orthorhombic cesium sulfate / PET-OMATPES (a learned potential that was trained on r²SCAN), at its own relaxed structure and not DFT's / cell volume per atom: 20.2 Å^3/atom [experiment: volume 20.13 Å³/atom (diffraction)]
cobalt(II,III) oxide (Fd-3m, No. 227) / PBE+U (remark: in its own antiferromagnetic order) / total magnetic moment per atom: 0.00 Bohr magnetons per atom
intermetallic Li₃Al₂ (R-3m, No. 166) / r²SCAN / cell volume per atom: 16.2 Å^3/atom
pyrochlore La2Hf2O7 (Fd-3m) / r²SCAN+D4 / highest phonon frequency as q → 0 including the nonanalytic term: 761 cm⁻¹
alpha-cesium lead chloride / rev-vdW-DF2 / formation energy per atom: -1.67 eV/atom
TlAsS2 (P21/c) / r²SCAN / unit cell dimension a: 6.205 Å / lattice parameter b: 11.490 Å / lattice angle β: 104.86 deg
PbFeO(BO₃) (Pnma, No. 62) / HSE06+D3 / Fe spin moment: 3.98 Bohr magnetons
otavite (CdCO3) (R-3c) / r²SCAN+D4 / computed direct gap Eg^dir: 4.44 eV
Tl₄Nb₂S₁₁ (thallium niobium sulfide) (P-1, No. 2) / r²SCAN+D3 / unit cell dimension a: 7.739 Å / lattice parameter b: 8.885 Å / lattice parameter c: 13.240 Å / interaxial angle alpha: 72.79 deg / lattice angle β: 88.88 deg / unit-cell parameter γ: 85.90 deg
PbVO2(SeO3)F (Pbca) / B3LYP / computed band-gap energy: 4.61 eV [experiment: PbVO2(SeO3)F (orthorhombic): band gap 2.69 eV]
rhombohedral Bi2Se3 (R-3m) / r²SCAN / formation energy per atom: -0.43 eV/atom [experiment: formation enthalpy -140.2 kJ/mol, or -0.2906 eV/atom (298 K)]
B2 ZrRu / HSE06 / total magnetic moment per atom: 0.00 Bohr magnetons per atom